{"compound": "Ca4Bi2O", "space_group": "I4/mmm", "method": "GGA-PBEsol", "lowest optical-branch frequency at the BZ center (negative for an imaginary mode) [cm⁻¹]": 59.64}
{"compound": "Ag3Ti2", "space_group": "C2/m, #12", "method": "r²SCAN", "density of states within about 0.2 eV of the Fermi energy [states/eV per atom]": 0.672, "spin polarization near EF [%]": 15.59, "maximum spin magnetic moment on a single atom [μ_B]": 1.387}
{"compound": "chalcopyrite AgGaSe2", "space_group": "I-42d", "system": "+0.8% uniaxial strain along [110]", "method": "GGA-PBEsol", "volume per atom [Å3/atom]": 24.3, "measured": "unstrained AgGaSe2 (I-42d): volume 24.26 Å³/atom (diffraction)"}
{"compound": "HfAuAg2", "space_group": "I4/mmm", "method": "GGA-PBEsol", "formation enthalpy [eV per atom]": -0.17}
{"compound": "Cu2ZnSnSe4", "space_group": "I-42m", "method": "GAM", "remark": "without LO-TO splitting", "maximum zone-center phonon frequency (no LO-TO splitting) [cm⁻¹]": 205, "measured": "Cu2ZnSnSe4 (I-4): highest zone-centre phonon 236 cm⁻¹ (powder, Raman)"}
{"compound": "Cu2Ba2O3", "space_group": "C2/m, #12", "method": "MACE-MPA-0+D3(BJ) (machine-learned potential)", "Voigt–Reuss–Hill shear modulus [GPa]": 14.13, "Young's modulus (Voigt–Reuss–Hill average) [GPa]": 38.35, "νH": 0.357, "aggregate compressional wave velocity VP [km s⁻¹]": 3.554, "S-wave velocity of the polycrystalline material [km s⁻¹]": 1.674, "Debye temperature derived from elastic moduli [K]": 202.8}
{"compound": "HgCd2Mg2Te5", "space_group": "R3m, #160", "system": "-1.2% biaxial strain in the (0001) plane", "method": "PET-OMat-S (machine-learned potential)", "remark": "without LO-TO splitting", "maximum zone-center phonon frequency (no LO-TO splitting) [cm⁻¹]": 264}
{"compound": "GaCo3Sc2", "space_group": "R-3m, #166", "system": "+1% uniaxial strain along [1-100], other dimensions held", "method": "optB88-vdW", "density of states within about 0.2 eV of the Fermi energy [states/eV per atom]": 1.167}